Calculations on In<sub>2</sub>PbI<sub>5</sub>Cl (P1) with DFT-r2SCAN yield a Voigt–Reuss–Hill shear modulus of 3.79 GPa, a Hill Young's modulus E<sub>H</sub> of 10.12 GPa, a largest normal-mode wavenumber at the simulation cell's Brillouin-zone center of 207.8 1/cm, an energy of mixing ΔE<sub>mix</sub> (reference states: In<sub>2</sub>PbI<sub>6</sub> and In<sub>2</sub>PbCl<sub>6</sub>, both in space group R3) of 13.81 meV per atom, a Poisson's ratio from the Hill-averaged bulk and shear moduli of 0.337 and a v<sub>L</sub> (polycrystal) of 1.760 km s⁻¹.
Calculations on half-Heusler TiPtGe (F-43m) (pressure: 10 GPa) with DFT-HSE06 yield a calculated band gap E<sub>g</sub> of 1.74 eV.
Calculations on FePt2Rh (I-4m2) (at 4 GPa) with DFT-PBEsol yield a lowest ω<sub>opt</sub>(Γ) (< 0 if imaginary) of 126.7 1/cm.
With r²SCAN+SOC, we obtain for Mg<sub>2</sub>YFe<sub>2</sub> (I4/mmm) a magnetic moment of 0.82 μB per atom.
With DFT (LDA), we obtain for HgCd<sub>2</sub>STe<sub>2</sub> (Cm) (remark: doubtful: the gap is so narrow that the bands may be crossed or inverted) a calculated band gap E<sub>g</sub> of 0.04 eV.
Calculations on GeNi3Si2 (P4mm) (on the lattice of PtNi3Si2) with DFT-PBEsol yield a calculated band gap E<sub>g</sub> of 0.00 eV.
Calculations on Mn<sub>2</sub>FeIn (F-43m) with HSE12 (remark: not the ground state) yield a magnetic moment of 2.94 μB per atom.
Calculations on HfNbRh6 (P4/mmm) with DFT-PBEsol yield a volume per atom of 14.5 Å³/atom.
With PET-OMat-S (machine-learned potential), we obtain for Ni<sub>2</sub>InSn (P6<sub>3</sub>/mmc) a lowest ω<sub>opt</sub>(Γ) (< 0 if imaginary) of 61.79 1/cm.
With DFT-HSE06, we obtain for tetragonal lead titanate (P4mm) (biaxially strained by -1% in the (110) plane) a calculated band gap E<sub>g</sub> of 3.00 eV.
With DFT (LDA), we obtain for Zr<sub>3</sub>Ga (Pm-3n) a density of electronic states g(E) within roughly 0.2 eV on either side of the Fermi level of 1.083 states/eV per atom.
With DFT-PBEsol, we obtain for La2NiC2 (I4/mmm) (remark: without LO-TO splitting) an ω<sub>max</sub>(Γ) of 650 1/cm.
With DFT-PBEsol, we obtain for Ba<sub>3</sub>HfTi<sub>2</sub>O<sub>9</sub> (P-3m1) a compression modulus of 176 GPa.
With DFT-r2SCAN, we obtain for AlN (F-43m) a largest normal-mode wavenumber at the simulation cell's Brillouin-zone center of 727.7 1/cm.
Calculations on ordered HgGe<sub>0.5</sub>Si<sub>0.5</sub>As<sub>2</sub> (I-4) (+2% strain applied along the [001] axis) with PBEsol+D3 yield a volume per atom of 24.0 Å³/atom.
Calculations on CaMn<sub>2</sub>O<sub>8</sub> (P-3m1) with MACE-MPA-0+D3(BJ) (machine-learned potential) (remark: without LO-TO splitting) yield an ω<sub>max</sub>(Γ) of 985 1/cm.
With PET-OMAD-S (machine-learned potential), we obtain for Sc<sub>2</sub>InAl<sub>3</sub>N<sub>6</sub> (P-3m1) a compression modulus of 217 GPa.
With DFT-PBEsol, we obtain for TiMoIr3Co3 (P-4m2, no. 115) (remark: without LO-TO splitting) an ω<sub>max</sub>(Γ) of 287 1/cm.
With Stillinger-Weber (force field), we obtain for Cd<sub>3</sub>Hg<sub>3</sub>Se<sub>2</sub>Te<sub>4</sub> (Cm) (ε = +2.4% along [010], all other strain components zero) a lowest ω<sub>opt</sub>(Γ) (< 0 if imaginary) of 40.81 1/cm.
With DFT-HSE06, we obtain for KAlSiO<sub>4</sub> (I-4) (biaxially strained by +3.6% in the (110) plane) a calculated minimum vertical band gap of 6.120 eV.
With DFT-PBEsol, we obtain for CsPdO6Br (P312) a calculated minimum vertical band gap of 1.447 eV.
With SevenNet-0 (machine-learned potential), we obtain for CaGeIn<sub>4</sub>O<sub>8</sub> (R3m) (remark: without LO-TO splitting) an ω<sub>max</sub>(Γ) of 581 1/cm.
Calculations on MnRuPdAl (F-43m) with DFT-HSE06 (remark: not the ground state) yield a C<sub>44</sub> of 103.4 GPa, a maximum site-projected spin moment of 4.205 Bohr magnetons, a Poisson's ratio from the Hill-averaged bulk and shear moduli of 0.277, a v<sub>L</sub> (polycrystal) of 5.849 km s⁻¹, a transverse elastic wave velocity in the polycrystal of 3.248 km s⁻¹ and a Debye temperature (elastic) of 446.5 K.
Calculations on Rb<sub>2</sub>LaBiTe<sub>4</sub> (P2/m) with DFT-r2SCAN yield an average nearest-neighbor distance around Te (CN = 6) of 3.453 Å.
With B3LYP+SOC, we obtain for Cd6ZnTe7 (R3m) a calculated band gap E<sub>g</sub> of 1.39 eV.
With RPA@r²SCAN, we obtain for TaV<sub>2</sub>N (C2/m) a ΔE<sub>f</sub> of -0.74 eV atom⁻¹.
With DFT-r2SCAN, we obtain for InGa<sub>5</sub>NPBi<sub>4</sub> (Pmm2) (at the lattice parameters of InGa<sub>5</sub>NPSb<sub>4</sub>) a lowest ω<sub>opt</sub>(Γ) (< 0 if imaginary) of 26.03 1/cm.
With DFT-PBEsol, we obtain for Ni8B3C (P422) a C<sub>33</sub> of 378.1 GPa, a C<sub>44</sub> of 65.77 GPa, a Poisson's ratio from the Hill-averaged bulk and shear moduli of 0.349, a v<sub>L</sub> (polycrystal) of 6.943 km s⁻¹, a transverse elastic wave velocity in the polycrystal of 3.339 km s⁻¹ and a Debye temperature (elastic) of 548.8 K.
With HISS, we obtain for CsCl-type RuSi (Pm-3m) (+3.38% shear strain between [110] and [001]) a density of electronic states g(E) within roughly 0.2 eV on either side of the Fermi level of 0.123 states/eV per atom, a strain energy per atom of 4.145 meV per atom and a τ of 3.269 GPa.
Calculations on Ga<sub>3</sub>BAsSb<sub>2</sub>P (Pm) with DFT-r2SCAN yield a volume per atom of 22.2 Å³/atom.
With MACE-MPA-0 (machine-learned potential), we obtain for Nb5Ga (P2/m) (-0.75% uniaxial strain along [100]) a volume per atom of 17.6 Å³/atom.
Calculations on SbTaO<sub>4</sub> (Pnc2) with DFT-HSE06 yield a calculated band gap E<sub>g</sub> of 4.00 eV. When SbTaO4 (Pna21) is measured, the band gap is 3.7 eV (powder, diffuse reflectance).